* HfSb3V2 (space group Cmcm): DFT-PBE magnetic moment 0.14 μB/atom
* CCo4Mn4N (space group P4/mmm): DFT (LDA) magnetic moment 0.59 μB/atom
* CoFe2Ni (space group P4/mmm): DFT-PBEsol magnetic moment 1.94 μB/atom
* Al2CrN3 (space group Pmmn), in the TiAl2N3 lattice: DFT-PBEsol magnetic moment 0.43 μB/atom
* iron antimonate (space group F222), ε_biax = +1.6% in the (100) plane: LDA+U magnetic moment 0.00 μB/atom
* cobalt(II) bromide, nanosheet, uniaxial strain εxx = +1.6%, x ∥ shortest lattice vector: DFT-PBEsol magnetic moment 1.00 μB/atom
* FeNi (space group Pm-3m), P = 5 GPa: LAK magnetic moment 1.92 μB/atom [experimental value: Fe0.5Ni0.5 (alloy, Fm-3m) at ambient pressure: saturation moment per atom 1.69 μB (experimental value quoted from Swartzendruber et al.)]
* iron monoantimonide (space group P6_3/mmc), FM ordering: DFT-r2SCAN magnetic moment 1.01 μB/atom
* manganese phosphorus triselenide (space group R-3), under +1.5% shear between [11-20] and [1-100]: DFT (LDA) magnetic moment 0.00 μB/atom
* Sr2Ir2O5 (space group P4/mmm): DFT-PBEsol magnetic moment 0.18 μB/atom
* Au2CuMn3Sn2 (space group Amm2), [100] axis strained uniaxially by +1%: DFT-PBE magnetic moment 1.29 μB/atom
* Bi2RuFeO6 (space group R3): WC magnetic moment 0.40 μB/atom